DFT results

r2SCAN+D4 run on YOCl (R-3m) finished: V/N = 19 Å³/atom; vs measured: YOCl (P4/nmm): volume 16.75 Å³/atom (diffraction)
r²SCAN run on B2Mg2Ru (Immm) finished: V/N = 12 Å³/atom
r²SCAN run on Cs5CuBi2 (R-3m) finished: V/N = 47 Å³/atom
r²SCAN run on KNaO (P63/mmc) finished: V/N = 17 Å³/atom
r2SCAN+D4 run on ordered SeI0.5BrCl0.5 (R3) finished: V/N = 34 Å³/atom
r2SCAN+D3 run on NaAlSi5 (Cmc21) finished: V/N = 20 Å³/atom
r2SCAN+rVV10 run on CH9P2O2N (P1) finished: V/N = 10 Å³/atom
r²SCAN run on Eu2H6KLi2 (I4/mmm) finished: V/N = 14 Å³/atom
GGA-PBE run on BrEu2O3V (P4/nmm) finished: V/N = 18 Å³/atom
HSE06+D3 run on Br2Mg2Se (R-3m) finished: V/N = 23 Å³/atom
r²SCAN run on CrNiS2 (P-3m1) finished: V/N = 14 Å³/atom
r2SCAN+D4 run on I2S14Se2 (P-1) finished: V/N = 30 Å³/atom